Computed values

crystal & space group & system & method & result & experiment \\
\hline
gamma′-Pt$_3$Al & - & -1.6% biaxial strain in the (110) plane & HSE06 & min. optical phonon freq. at Γ (imag. as negative) 98.07 cm-1 & - \\
CoTe$_2$ (cobalt ditelluride) & Pnnm, no. 58 & - & PBEsol & lattice constant a 5.259 angstrom; b-axis lattice constant 6.192 angstrom; unit-cell edge length c 3.860 angstrom; density 8.300 g cm⁻³; average nearest-neighbour interatomic distance 2.537 angstrom & a = 5.318, b = 6.319 Å (orthorhombic marcasite, single crystal, 293 K, Pnnm setting, single-crystal X-ray diffraction, on the paper's own axes), density = 8 g/cm³ (marcasite, from X-ray cell) \\